DFT results

DFT-PBEsol gives trigonal potassium hexafluorogermanate (ε_[0001] = -1%, uniaxial) a volume per atom of 14 A^3/atom. In experiments on unstrained K2GeF6 (P-3m1), the volume is 14.13 Å³/atom (diffraction). MEAM (force field) predicts that Fe3Al (space group Fm-3m) (at 2.5 GPa) has a lowest optical phonon frequency at Γ (imaginary shown as negative) of 238.5 cm-1.